monoclinic Tl2Ti2AsPSe10 (space group Cm), sheet, 2L by LDA -> calculated band gap 0.8 eV
W2MoS4Se2 (space group Cm) by GLLB-SC -> calculated band gap 1.3 eV
germanium-I(110), H-capped slab of thickness 8.1 Å by PBE -> calculated band gap 0.8 eV
LiAlO2 (space group Pna21) by r2SCAN -> calculated band gap 5.9 eV
rock-salt scandium nitride(001) (space group Fm-3m), t_film = 6.8 Å by HSE03 -> calculated band gap 1.0 eV [experimental value: bulk ScN (Fm-3m): band gap 0.9 eV]
trigonal TiSi3C4(11-20) (space group P3m1), t_film = 4.7 Å by HSE06 (remark: doubtful: the step to a band edge, which was taken from another method's bands, may not hold here) -> calculated band gap 0.4 eV
orthorhombic SnSiO4(010) (space group P2_12_12), t_film = 4.9 Å by r2SCAN+rVV10 -> calculated band gap 3.6 eV
Rb3Bi, (0001) film, roughly 12 Å in thickness, outermost Rb sites occupied by K by WC -> calculated band gap 0.2 eV
HfTiN2O (space group Cc) by HSE06 -> calculated band gap 2.9 eV
tetragonal Cd2SeS (space group P-4m2) by HSE06@PBE -> calculated band gap 1.6 eV
rhombohedral YScAl2O6 (space group R32) by HSE06 -> calculated band gap 5.8 eV
trigonal MoSSe (space group P-3m1) by SCAN -> calculated band gap 0.7 eV [experimental value: MoSSe (P3m1): optical gap 1.68 eV (film, 1 layer, photoluminescence)]
orthorhombic PtNiZn2(110) (space group Pmmm), t_film = 8.6 Å by r2SCAN -> calculated band gap 0.0 eV
PbSi3C3Sn (space group P3m1), sheet, 2 layers by rev-vdW-DF2 -> calculated band gap 0.0 eV
monoclinic YScTaNbO8 (space group C2) by WC -> calculated band gap 3.5 eV
tetragonal GaAlSb2 (space group P-4m2) by LDA -> calculated band gap 0.4 eV
cubic Pd3In(111) (space group Pm-3m), t_film = 4.5 Å by r2SCAN -> calculated band gap 0.0 eV
SnGe2O6 (space group C2/c), (001) surface, 10.6 Å film by LAK -> calculated band gap 1.9 eV
orthorhombic SnGeS2 (space group Pmc2_1) by HSE06@PBE -> calculated band gap 1.6 eV
rock-salt silver chloride(001), t_film = 16.8 Å by HSE06 -> calculated band gap 2.5 eV [experimental value: bulk AgCl (rock-salt, Fm-3m): band gap 3.3 eV (indirect)]
monoclinic Sn4Se5S3 (space group Cm), sheet, 3L by r2SCAN+D3(BJ)-ATM -> calculated band gap 1.1 eV
wurtzite aluminum arsenide(10-10), t_film = 10.4 Å by PBE -> calculated band gap 1.6 eV [experimental value: bulk AlAs (F-43m): band gap 2.17 eV (300 K)]
alpha-quartz germania(0001), t_film = 5.6 Å by LDA -> calculated band gap 2.2 eV [experimental value: bulk GeO2 (hexagonal, quartz type, P3121): band gap 6.6 eV]
fcc rhodium metal(110), t_film = 13.4 Å by LDA -> calculated band gap 0.0 eV [experimental value: bulk Rh (Fm-3m): band gap 0 eV (a metal, no gap)]
CdZnTe2, (11-20) film, ~9 Å slab cut parallel to {110} of the cubic parent structure, with Se occupying the outermost Te sites by PBE -> calculated band gap 1.5 eV
rhombohedral TiSi4C5 (space group R3m) by PBE -> calculated band gap 1.0 eV
rock-salt lead telluride(110), t_film = 18.6 Å by HSE06@PBE -> calculated band gap 1.2 eV [experimental value: bulk PbTe (rock salt, Fm-3m): band gap 0.31 eV (300 K)]
chalcopyrite ZnSnAs2 (space group I-42d) by HSE06 -> calculated band gap 0.7 eV [experimental value: band gap 0.65 eV]
orthorhombic aluminum niobate(010) (space group Cmmm), t_film = 9.7 Å by PBE -> calculated band gap 1.3 eV
rhombohedral yttrium orthoaluminate (space group R32) by LDA -> calculated band gap 3.9 eV
hexagonal Mo3InSe3 (space group P6_3/m) by PBEsol -> calculated band gap 0.0 eV [experimental value: band gap 0 eV (a metal, no gap)]
alpha-Sr2CrO4(001) (space group I4/mmm), t_film = 18.8 Å by r2SCAN -> calculated band gap 0.0 eV [experimental value: Sr2CrO4 (I4/mmm): band gap 0.3 eV (film, in-plane optical conductivity)]